Crystal & Symmetry & System & measured & Functional & Remark & Result \\
\hline
B20 RuGe & - & - & - & r2SCAN0 & - & ΔHf -0.51 eV per atom \\
MgHgCd2Se4 & I-42m & (102) surface & - & DFT-r2SCAN & - & surface energy per unit area 0.36 J/m^2 \\
wurtz-stannite Li2CdSnS4 & - & - & - & r2SCAN, of the electrons alone, at long wavelengths & - & double refraction 0.095; real part of the refractive index 2.140 \\
Sc3GaC & Pm-3m & - & - & r2SCAN+rVV10 & - & total magnetic moment per atom 0.00 Bohr magnetons per atom \\
BeGeP2 & I-42d & - & - & DFT-r2SCAN & - & D_calc 3.41 g/cc; E_hull (compound itself excluded from the hull) -41 meV atom⁻¹; cohesive energy 3.95 eV per atom \\
B2 FeCo & Pm-3m & j: 1.1, double counting: fixed, bands: r2scan, kelvin: 600, wavelength: 5000 & - & r2SCAN+DMFT at 600 K with J = 1.1 eV and a fixed double counting, paramagnetic, from the conductivity under 0.5 eV & - & DMFT plasma energy from the partial conductivity sum rule with a cutoff of 0.5 eV 4.54 eV \\
Ruddlesden–Popper Sr3Sn2O7 & Cmc2_1 & - & - & DFT-r2SCAN & - & ΔHf -2.58 eV per atom \\
BaSe2S & P-42_1m & - & - & strained cells' stresses (r2SCAN) & - & longitudinal modulus CL as entered in AMSET 59 GPa \\
LaTiNbO6 & P3 & - & - & r2SCAN, harmonic & - & lowest Γ-point optical phonon frequency (r2SCAN, negative if imaginary) 105 cm^-1; highest Γ-point phonon frequency without LO-TO splitting (r2SCAN) 748 cm^-1; lowest cell-doubling phonon frequency (r2SCAN, negative if imaginary) 10 cm^-1; r2SCAN imaginary soft-mode frequency (most negative value, 0 if none) 0 cm^-1; r²SCAN maximum phonon frequency ω_max 773 cm^-1; phonon DOS centroid (r2SCAN) 354 cm^-1 \\
Y3MgRh4 & R-3m & - & - & DFT-r2SCAN & - & shear modulus G 45 GPa; E-modulus 119 GPa \\
SmMo6S8 & R-3 & - & - & DFT-r2SCAN & - & atomic volume 18.4 Å^3/atom \\
tetragonal SrMoO4 & - & - & bulk modulus = 73 GPa & DFT-r2SCAN & - & bulk modulus B 73 GPa \\
CsHgI3 & C2/m & - & - & r2SCAN+rVV10 & - & DOS effective mass of electrons mde 0.42 m_e; hole density-of-states effective mass 1.16 m_e; minimum CB to CB+1 separation ΔE_min around the CBM 0.19 eV; minimum directional electron effective mass 0.28 m_e; m*e along the heaviest axis 0.75 m_e; magnitude of the exchange splitting of the conduction band edge 0.00 eV \\
Zr3BiTe & P2_1/m & - & - & r2SCAN+rVV10, with independent particles & - & thin-film extinction coefficient (k) at λ = 193 nm 2.27; film RI at 193 nm 1.70 \\
YPb2 & I4_1/amd & - & - & DFT-r2SCAN & - & total magnetic moment per atom 0.00 Bohr magnetons per atom \\
ilmenite-type MgSnO3 & R-3 & - & - & MPB, on r2SCAN with the gap of HSE06 & - & minimum center-to-center spacing of two waveguides at a wavelength of 633 nm 1364 nm \\
CuMn2O4 & P4_332 & - & CuMn2O4 (Fd-3m): bulk modulus = 198 GPa & r2SCAN+U & - & bulk modulus B 160 GPa \\
chalcopyrite MgSiAs2 & - & temperature: 300, mass of: Si, mass: 116.2 & - & Boltzmann equation in r2SCAN, with Si's mass set to 116.2 & - & share of κ_lat due to interband phonon tunnelling at 300 K (r2SCAN, Boltzmann equation, mass substitution on one element) 0.84 %; relative weight of four-phonon processes in the scattering of heat-conducting phonons at 300 K after changing the mass of one atomic species (r2SCAN Boltzmann transport) 7.6 %; phonon mean free path at 50% cumulative lattice thermal conductivity at 300 K (BTE, r2SCAN, one element's mass changed) 159.8 nm; lattice thermal conductivity along the a axis at 300 K from the Boltzmann transport equation in r2SCAN with the atomic mass of one element changed 14.61 W m⁻¹ K⁻¹; b-axis lattice thermal conductivity at 300 K (BTE, r2SCAN) with the atomic mass of one element changed 14.61 W m⁻¹ K⁻¹; phonon thermal conductivity in the c direction at 300 K from the BTE with r2SCAN force constants and one element assigned a different mass 15.94 W m⁻¹ K⁻¹ \\
Cu5Ge3 & P6_3/mcm & - & - & Meep, on r2SCAN+rVV10 & - & dense L/S contrast of the mask 92.6 %; mask's best-focus shift between two pitches 12.1 nm \\
NiAs-type ScTe & - & spin-orbit: if heavy & - & the bands' velocities (r2SCAN, with PBEsol's spin-orbit correction) & - & ħω_p (r2SCAN, incl. any SOC correction) 3.12 eV \\
PbAl2O(BO3)2 & R32 & - & - & an optimally tuned hybrid (PBE-based, with a spin-orbit correction) & - & computed Eg,dir − Eg,fund (OT hybrid functional) 0.16 eV \\
ScVO4 & Cmcm & - & ScVO4 (zircon, I41/amd): bulk modulus = 178 GPa (300 K, high-pressure powder XRD) & DFT-r2SCAN & - & bulk modulus B 91 GPa \\
Cu3NbTe3S & R3m & - & - & DFT-r2SCAN & - & ΔHf -0.45 eV per atom \\
NiSeO4 & Cmcm & - & - & r2SCAN+U & without scattering by spins & a-axis lattice thermal conductivity κ_lat at 300 K (r2SCAN+U, phonon BTE) 13.26 W m⁻¹ K⁻¹; κ_lat,b (300 K, BTE, r²SCAN+U) 10.05 W m⁻¹ K⁻¹; lattice thermal conductivity along the c axis at 300 K (BTE, r2SCAN+U) 9.27 W m⁻¹ K⁻¹; maximum directional κL at 300 K from the r2SCAN+U phonon Boltzmann transport equation 13.26 W m⁻¹ K⁻¹; average lattice thermal conductivity of the isotopically pure crystal at 300 K (BTE, r2SCAN+U) 11.04 W m⁻¹ K⁻¹ \\